TiNbNi6 (space group Pmm2) by r²SCAN -> shear modulus 85 GPa, Young's modulus 225 GPa
GeTiY (space group P4/nmm, no. 129) by PBEsol -> energy of formation -0.76 eV/atom
Hf2N4Sn (space group Fd-3m, no. 227) by r²SCAN -> energy of formation -1.22 eV/atom
Cd8GdHg22LiS32 (space group P1, no. 1) by r²SCAN+rVV10 -> bulk modulus 59 GPa
N4TiW2 (space group Pnnm, no. 58) by r²SCAN -> shear modulus 199 GPa, Young's modulus 483 GPa
Mg22Nd6Sc (space group R3m, no. 160) by r²SCAN -> volume 26.0 Å³/atom
Cr3O5 (011) (space group Cmcm, no. 63) by r²SCAN -> surface energy 1.27 J/m2
Ca4NiSn8P8 (space group R-3m) by r²SCAN -> volume 23.6 Å³/atom
kagome FeSn (space group P6/mmm, no. 191) by r²SCAN -> largest atomic moment 2.60 μB, magnetisation 0.76 T, size of the spin polarisation at Fermi level 7 %, lead of parallel spins over the best other order 12 meV per magnetic atom; vs measured: ordered moment = 1.85 μB (hexagonal kagome (CoSn type), for Fe, 100 K)
Ir2P2Ra (20-21) (space group P3_221, no. 154) by r²SCAN (remark: may be polar) -> surface energy 0.92 J/m2
Ba5O4 (space group I4/m, no. 87) by r²SCAN -> bulk modulus 50 GPa
Hf2NiGe2PS (space group P-3m1) by r²SCAN -> energy of formation -0.81 eV/atom
AgHgI2 (012) (space group P-1, no. 2) by r²SCAN+rVV10 -> surface energy 0.20 J/m2
ZnS2 (space group Pa-3) by HSE06 -> energy of formation -0.49 eV/atom
AuI (space group P3_221, no. 154) by r²SCAN -> shear modulus 4 GPa, Young's modulus 10 GPa
Au2BMg3Pt3 (space group P-62m, no. 189) by r²SCAN -> bulk modulus 141 GPa
C14KO10Ta3Ti17 (space group P-3m1, no. 164) by r²SCAN -> bulk modulus 102 GPa
Cu4KSe3 (102) (space group P4/mmm, no. 123) by r²SCAN -> surface energy 0.25 J/m2
AlBe3CuO5 (10-11) (space group R-3m, no. 166) by r²SCAN (remark: may be polar) -> surface energy 1.61 J/m2
C2Sr (space group P4_2/mmc, no. 131) by r²SCAN -> density 3.11 g/cm³, energy above competing phases 131 meV/atom, cohesive energy 5.69 eV/atom; vs measured: C2Sr (tetragonal, I4/mmm): density = 3.2 g/cm³
Be3MgTe4 (space group Pmn2_1, no. 31) by r²SCAN+rVV10, without spin-orbit coupling, averaged at 300 K, over all directions -> mean hole mass 0.68 mₑ
Cr2ZrO8 (space group Pmn21) by r²SCAN -> volume 17.3 Å³/atom
Mg2CdTeSe2 (space group Cmc21) by r²SCAN+rVV10 -> shear modulus 15 GPa, Young's modulus 41 GPa
AgC32Co8Li7O32 (01-12) (space group R3m, no. 160), nonmagnetic calculation by r²SCAN -> surface energy 0.17 J/m2